Calculated properties

- ZrNi4Sn in F-43m, Sb substituting for Sn, 1 in 4: DFT (r2SCAN) unit-cell parameter a 6.877 Å, average nearest-neighbor distance at the 16-coordinate dopant site 2.895 Å, atomic volume change ΔΩ/Ω_0 0.377 %
- ordered InGa0.5Al0.5O3 in P-6m2, substitutional titanium on the indium site (Ti_In), 1 of 6 replaced: DFT-PBE unit-cell parameter a 3.325 Å, cell parameter along the c axis 11.97 Å, average nearest-neighbor distance at the 6-coordinate dopant site 2.084 Å, atomic volume change ΔΩ/Ω_0 -1.547 %
- GaB5As6 in Pmm2, substitutional lead on the boron site (Pb_B) (site 3 of 3), 1 of 10 replaced: DFT (r2SCAN) unit-cell parameter a 3.551 Å, unit cell dimension b 10.81 Å, cell parameter along the c axis 5.072 Å, average nearest-neighbor distance at the 4-coordinate dopant site 2.614 Å, atomic volume change ΔΩ/Ω_0 8.011 %
- Si7C in P-43m, substitutional lithium on the silicon site (Li_Si) (next to 1 C), 1 of 28 replaced: DFT (r2SCAN) unit-cell parameter a 5.161 Å, mean shortest interatomic distance from the doping site 2.025 Å, atomic volume change ΔΩ/Ω_0 -0.602 %
- Cd3Hg3Se2Te4 in P1, substitutional antimony on the selenium site (Sb_Se) (site 1 of 2), 1 of 4 replaced: DFT (r2SCAN) unit-cell parameter a 4.579 Å, unit cell dimension b 7.830 Å, cell parameter along the c axis 12.09 Å, average nearest-neighbor distance at the 4-coordinate dopant site 2.753 Å, atomic volume change ΔΩ/Ω_0 1.159 %
- HfGa2-type TiAl2, substitutional zinc on the aluminum site (Zn_Al) (next to 6 Al and 6 Ti), 1 of 16 replaced: DFT (LDA) unit-cell parameter a 3.899 Å, cell parameter along the c axis 23.84 Å, average nearest-neighbor distance at the 12-coordinate dopant site 2.767 Å, atomic volume change ΔΩ/Ω_0 -0.509 %
- Ni4InSb in P-6m2: DFT-PBE unit-cell parameter a 4.300 Å, cell parameter along the c axis 5.281 Å
- Ba2OS in R-3m: DFT-PBEsol unit-cell parameter a 4.161 Å, cell parameter along the c axis 20.69 Å, D_calc 5.182 g/cm3, average nearest-neighbor distance 2.897 Å, minimum nearest-neighbour distance 2.831 Å
- CoNiAl in P3m1: DFT-PBEsol unit-cell parameter a 2.600 Å, cell parameter along the c axis 5.845 Å, D_calc 7.018 g/cm3, average nearest-neighbor distance 2.459 Å, minimum nearest-neighbour distance 2.458 Å
- InGaPAs in Cm: DFT-PBEsol unit-cell parameter a 21.10 Å, unit cell dimension b 4.060 Å, cell parameter along the c axis 6.726 Å, D_calc 5.022 g/cm3, average nearest-neighbor distance 2.448 Å, interaxial angle β in the conventional cell 90.00 °
- rock-salt hafnium(III) nitride: DFT (LDA) unit-cell parameter a 4.464 Å, D_calc 14.38 g/cm3, average nearest-neighbor distance 2.232 Å, mean separation ⟨d⟩ between nitrogen and its 6 closest neighbors 2.232 Å [experiment: a = 4.52 Å (experimental value quoted from Structure Reports), density = 13840 kg/m³, or 13.84 g/cm³]
- RuNi in R-3m, Pt substituting for Ni, under -0.8% of biaxial strain in the (0001) plane ({111} on the underlying cubic axes), 6.25% Pt: DFT (LDA) unit-cell parameter a 2.549 Å, cell parameter along the c axis 12.53 Å, average nearest-neighbor distance at the 12-coordinate dopant site 2.595 Å, atomic volume change ΔΩ/Ω_0 0.972 %
- ordered Cs0.25K0.75Br in Im-3m, substitutional selenium on the bromine site (Se_Br), with 6.25% selenium: DFT-PBE unit-cell parameter a 8.292 Å, average nearest-neighbor distance at the 8-coordinate dopant site 3.589 Å, atomic volume change ΔΩ/Ω_0 0.043 %
- HfC (hafnium(IV) carbide) in I4/mmm, substitutional boron on the carbon site (B_C), (001)-oriented, in-plane biaxial strain of -0.8%, 1 of 16 sites doped: DFT-PBE unit-cell parameter a 3.260 Å, cell parameter along the c axis 4.677 Å, average nearest-neighbor distance at the 6-coordinate dopant site 2.349 Å, atomic volume change ΔΩ/Ω_0 0.306 %
- GaAlO3 in R3c, Sn substituting for Ga, 1 in 8: DFT-PBEsol unit-cell parameter a 4.945 Å, cell parameter along the c axis 13.25 Å, average nearest-neighbor distance at the 6-coordinate dopant site 2.173 Å, atomic volume change ΔΩ/Ω_0 2.588 %
- Pt6GaBi in P4/mmm, substitutional mercury on the gallium site (Hg_Ga), 1 of 4 replaced: DFT-PBE unit-cell parameter a 4.097 Å, cell parameter along the c axis 8.034 Å, average nearest-neighbor distance at the 12-coordinate dopant site 2.883 Å, atomic volume change ΔΩ/Ω_0 1.022 %